First-principles data

As measured, unstrained Cs2PtBr6 (Fm-3m) has an optical gap of 1.88 eV (powder). According to PBE0, Cs2PtBr6 [Fm-3m] (on the lattice of Cs2PtCl6) has a theoretical smallest direct gap of 2.821 eV.